First-principles data

A neutral V_Zn center (site 1 of 2) in Mg₃Cd₂Zn₂O₇ (space group Cm) (42-atom host supercell) was studied in BLYP, where its net magnetic moment of the simulation cell (spin only) equals 1.998 μB and its largest atomic spin magnetic moment equals 0.331 μB. Experimentally, Ca3CoMnO6 (R-3c) has a = 9.131, c = 10.579 Å (powder, X-ray diffraction). Ca3CoMnO6 (space group R-3c) was studied in DFT (r2SCAN), where its lattice constant a equals 9.107 Å and its c-axis lattice parameter equals 10.48 Å. Within DFT (r2SCAN), La3NiInSbS6 (space group P1) (middle pair) (remark: not the ground state) is found to have a minimum Sb–Sb separation of 2.917 Å. Within DFT (r2SCAN), a neutral V_Se center in ordered Cd₀.₇₅Zn₀.₂₅Se (space group P4̄3m) (32-atom host supercell) is found to have a mean outward relaxation of the nearest neighbours around the defect of -0.295 Å and a maximum atomic displacement in the host lattice of 0.651 Å. The (010) surface of Mg2GeSiO6 (space group P21/c) (7.6 Å film) was studied in hybrid DFT (HSE06), where its calculated electronic band gap equals 4.41 eV. Within DFT (r2SCAN), the NbP₂ (0 1 0) surface (space group C2/m) (4.9 Å thick) is found to have an average distance from each atom to its closest neighbor of 2.380 Å, a film thickness measured between the outermost atomic centers of 3.326 Å and a minimum interatomic distance of 2.141 Å. Within DFT-PBEsol, a (010) thin film of RuIrCo₃ (~7 Å thick, indexed on the ordered crystal's axes, outermost Co replaced by Mn) (remark: doubtful) is found to have an average distance from each atom to its closest neighbor of 2.441 Å, a thickness t measured between outermost atomic centres of 5.596 Å and a distance from a substituent to the closest unsubstituted atom of the slab of 2.326 Å. Ta substituting for V in CaV2O5 (space group Pmmn) (1 in 8) was studied in DFT (r2SCAN), where its substitution energy equals -0.12 eV.